At the HSE06 level, BaBiBrMg (R$\bar{3}$m, #166) shows a volume of 36.4 Å³ per atom.
According to PET-OMAD-S (machine-learned potential), Al6As5Sb (P-4m2) has a shear modulus (Hill average) of 34.29 GPa, a Young's modulus (Hill average) of 87.14 GPa, an elastic constant C11 of 114.5 GPa, an elastic constant C12 of 26.96 GPa, an elastic constant C13 of 48.26 GPa and an elastic constant C33 of 94.39 GPa.
At the sX-LDA level, aluminum monophosphide (P4$_{2}$/mnm, #136) (remark: without LO-TO splitting) shows a highest zone-center phonon of 480 cm⁻¹.
According to PBEsol, BaLaZn2Si2 (P-3m1) (remark: without LO-TO splitting) has a highest zone-center phonon of 307 cm⁻¹.
According to PBEsol, AgAuEu$_{2}$Mg$_{4}$ (Amm2, #38) has a volume of 24.1 Å³ per atom.
According to DD-PBE0, ordered AlSe$_{0.5}$S$_{0.5}$ (P3m1, #156) (at the lattice parameters of Ga$_{2}$SeS) has a theoretical smallest direct gap of 3.415 eV.
At the r2SCAN level, CoN (F-43m) (remark: without LO-TO splitting) shows a highest zone-center phonon of 643 cm⁻¹.
At the r2SCAN level, Au$_{2}$Sc$_{3}$Zn (P4/mmm, #123) shows a bulk modulus of 102 GPa.
At the PBEsol level, AlAsNi$_{6}$ (P4/mmm, #123) shows a density of states within about 0.2 eV of the Fermi level of 0.680 states/eV per atom, a shear modulus (Hill average) of 94.15 GPa, a Young's modulus (Hill average) of 245.8 GPa, an elastic constant C11 of 297.6 GPa, an elastic constant C12 of 171.7 GPa and an elastic constant C13 of 165.0 GPa.
According to PBEsol, O$_{4}$PbSi (Cmmm, #65) has a formation energy of -1.67 eV per atom.
At the HSE06 level, NbW2Mo9 (Immm) (+0.75% biaxial strain in the (010) plane) shows a theoretical band gap of 0.00 eV.
According to PET-MAD-S 1.6 (machine-learned potential), anatase (titanium(IV) oxide) ((100) biaxial strain, ε = +1%) has a volume of 11.5 Å³ per atom. In experiments on unstrained TiO2 (I41/amd), the volume is 11.36 Å³/atom (diffraction).